Calculated properties

crystal, space group, functional, incompressibility [GPa], experiment
monoclinic Ti8Be6Pb2Sr7O31, "C2, no. 5", r²SCAN, 153, -
V2Ru4CuGe, P4/mmm, r²SCAN, 266, -
cubic Ru2LiO4, "Fd-3m, no. 227", r²SCAN, 136, -
cubic Ni8FeHo7Sb8, "F-43m, no. 216", r²SCAN, 102, -
orthorhombic Ag2O3, "Fdd2, no. 43", r2SCAN+rVV10, 106, -
GaAlTe2, R3m, r2SCAN+rVV10, 26, -
beta-WSnO4, -, r²SCAN, 19, "bulk modulus = 22.9 GPa (powder, synchrotron XRD in a diamond-anvil cell)"
orthorhombic FeBa2SbS5, "Pnma, no. 62", r2SCAN+rVV10, 34, -
cubic InI, "Fm-3m, no. 225", r²SCAN, 16, -
orthorhombic Au2PdSiSe4, "Ibam, no. 72", r2SCAN+rVV10, 28, -
monoclinic MoVCaSrO6, "P21, no. 4", r²SCAN, 174, -
monoclinic Re4W3Al4NaO27, "Pc, no. 7", r²SCAN, 138, -